formula & symmetry & system & functional & result & expt. \\
\hline
LiBGeSe4 & I-4, no. 82 & - & PET-OMat-S+D3(BJ) (machine-learned potential) & bulk modulus 36 GPa & - \\
fluorite-type SrCl2 & Fm-3m & -4.5% uniaxial strain along [111] & PBEsol & calculated lowest direct band-gap energy E_dir 5.350 eV & unstrained SrCl2 (Fm-3m): band gap 7.5 eV (Cl K and L2) \\